Computed values

* Tl₃SbTe₄ [I4̄3m]: r2SCAN+rVV10 magnetic moment 0.0 μB/atom
* Si [R3̄]: GGA-PBE magnetic moment 0.0 μB/atom
* EuRhAs (europium rhodium arsenide) [I4₁md]: r2SCAN meta-GGA largest atomic moment 6.71 μB, magnetisation 0.00 T, size of the spin polarisation at Fermi level 0.0 %, lead of parallel spins over the best other order -6 meV per magnetic atom
* SnSe (tin selenide) [Immm]: r2SCAN meta-GGA formation energy -0.3 eV/atom [experimental value: SnSe (Pnma): formation enthalpy = -91 kJ/mol, or -0.47 eV/atom (298 K, thermochemical tables)]
* VOCl₂ [C2/c]: r2SCAN+rVV10 formation energy -2.0 eV/atom [experimental value: VOCl2 (Immm): formation enthalpy = -165 kcal/mol (298 K)]
* Na₃Gd₃Mg₂S₈ (sodium gadolinium magnesium sulfide) [C2/m]: GGA-PBE largest atomic moment 6.89 μB, magnetisation 0.00 T, lead of parallel spins over the best other order -3 meV per magnetic atom
* BaCeO₃ (barium cerium oxide) [R3̄]: r2SCAN meta-GGA density 5.83 g/cm³, energy above competing phases 69 meV/atom, cohesive energy 6.27 eV/atom [experimental value: BaCeO3 (tetragonal perovskite): density = 6.363 g/cm³ (theoretical density)]
* Cs₃AuO₃ (cesium gold oxide) [C2/m]: HSE06 hybrid DFT theoretical band gap 3.3 eV